Simulation summary

compound & space group & system & functional & remark & volume [Å³/atom] & lab value \\
\hline
Cu2VTe4 & P-42m & - & HSE06+D3(BJ) & - & 25 & - \\
TaZnGe2 & P4/nmm & - & PET-OMat-S (machine-learned potential) & - & 16 & - \\
SnPb3O8 & Pm & - & r2SCAN & - & 13 & - \\
cubic Laves phase NbCo2 & - & - & LDA & - & 12 & volume = 12.95 Å³/atom (diffraction) \\
Au3Sn4 & C2/m & - & SevenNet-l3i5 (machine-learned potential) & - & 25 & - \\
AgAuAl2S4 & I-4 & - & PBEsol+D3 & - & 20 & - \\
TlMgZnBO3Br2 & R3 & - & vdW-DF-cx & - & 23 & - \\
MgZn2O3 & P3m1 & +4.5% biaxial strain in the (0001) plane & PBEsol & - & 12 & - \\
KSrRhF6 & P312 & - & AM05 & - & 17 & - \\
YBi3O4Se2 & Amm2 & (001) in-plane biaxial strain of +1% & r²SCAN+rVV10 & - & 18 & - \\
orthorhombic silicon disulfide & - & - & HSE06+D3 & - & 26 & volume = 24.96 Å³/atom (diffraction) \\
rock salt zirconium carbide & Fm-3m & (110) in-plane biaxial strain of +3% & MS2 & - & 14 & unstrained ZrC (Fm-3m): volume = 12.98 Å³/atom (298 K, diffraction) \\
eta-AuSn4 & Ccce & -0.8% uniaxial strain along [001] & PBEsol & - & 25 & unstrained AuSn4 (Aea2): volume = 24.84 Å³/atom (diffraction) \\
VPd2 & Immm & - & HSE06 & - & 14 & volume = 14.18 Å³/atom (diffraction) \\
Bi2S3 & C2/m & - & rVV10 & doubtful: it relaxed to a cell whose proportions differ from the given one's by over 8% & 27 & Bi2S3 (Pnma): volume = 25.36 Å³/atom (diffraction) \\
ZnIr2Ga & Fm-3m & - & MS2 & - & 13 & - \\
Sc3SiSe2 & Immm & - & r²SCAN+SOC & - & 21 & - \\
Sc2HfN2 & R-3m & - & PBEsol & - & 14 & - \\
lanthanum dititanate & C2/m & - & LDA+U & - & 16 & La2Ti2O7 (P21): volume = 12.65 Å³/atom (diffraction) \\
ordered Ca2SiSe3.5S0.5 & Pm & (100) in-plane biaxial strain of +0.8% & PET-OMAD-S+D3(BJ) (machine-learned potential) & - & 23 & - \\
Pb3Sn3S4Se2 & P3m1 & uniaxial [0001] strain of +1% & N12 & - & 26 & - \\
ordered In0.5Ga0.5S0.5Se0.5 & P63mc & - & vdW-DF3-opt2 & - & 26 & - \\
BaPt2P4 & Immm & - & PBEsol & - & 20 & - \\
ordered Zr0.5Ti0.5NiGe2 & P4mm & P = 10 GPa & HSE06 & - & 14 & - \\
CdMgZnTe3 & Cm & - & SevenNet-0 (machine-learned potential) & - & 33 & - \\
HfCuNi3Zn & R3m & - & HSE06 & - & 13 & - \\
Hg8SeTe7 & P3m1 & - & PBEsol & - & 34 & - \\
Pt3Cd & Pm-3m & - & HISS & - & 16 & - \\
TiNbAu & P4/nmm & P = 4 GPa & SevenNet-l3i5 (machine-learned potential) & - & 17 & - \\
Ag2CuSnS4 & Fmm2 & - & r2SCAN & - & 22 & - \\
ordered ScSe0.5S0.5 & R3m & - & optPBE-vdW & - & 19 & - \\
Zn6S3Se2Te & R3m & - & r2SCAN & - & 22 & - \\